Computed values

Task: estimate the DFT-PBEsol result for cubic Ca₂SiGeO₆ (No. 225).
Answer: volume 9.7 Å³/atom

Q: What does r²SCAN+D3(BJ) give for monoclinic PtSn₂Se₄S₂ (No. 12)?
A: The volume is 23.9 Å³/atom.

Task: estimate the hybrid DFT (HSE06) result for rhombohedral CaSrNCl (No. 160).
Answer: volume 21.0 Å³/atom

Task: estimate the hybrid DFT (HSE06) result for monoclinic strontium titanate (No. 11).
Answer: volume 16.4 Å³/atom
When SrTiO3 (Pm-3m) is measured, the volume is 11.85 Å³/atom (diffraction).

Q: What does r²SCAN+rVV10 give for monoclinic GaFe₂Y₂ (No. 10)?
A: The volume is 19.0 Å³/atom.

Q: What does DFT (r2SCAN) give for orthorhombic Mg₈S₃O₂SeTe₂ (No. 25)?
A: The volume is 22.0 Å³/atom.

Task: estimate the DFT (r2SCAN) result for monoclinic Sn₅CdTe₅S (No. 8).
Answer: volume 31.4 Å³/atom

Q: What does DFT (LDA) give for monoclinic Ge₄N₄SO (No. 8)?
A: The volume is 14.3 Å³/atom.